Formula; Space group; Method; Volume [Å³ per atom]; lab value
Gd6C3Cl5; C2/m; r²SCAN; 22.1; volume = 22.19 Å³/atom (diffraction)